DFT results

| Crystal | Space group | System | Theory | Result | experimental value |
|---|---|---|---|---|---|
| Zn2Ge2P2SbAs | P1, no. 1 | ε_biax = +2.4% in the (001) plane | MACE-MPA-0+D3(BJ) (machine-learned potential) | E(ε) − E(0) 5.817 meV atom⁻¹; average in-plane stress (σxx + σyy)/2 (tensile > 0) 1.719 GPa | - |
| magnesium metasilicate | C2/m, no. 12 | - | DFT-r2SCAN | average volume per atom 9.9 A^3/atom | MgSiO3 (Pbca): volume 10.41 Å³/atom (diffraction) |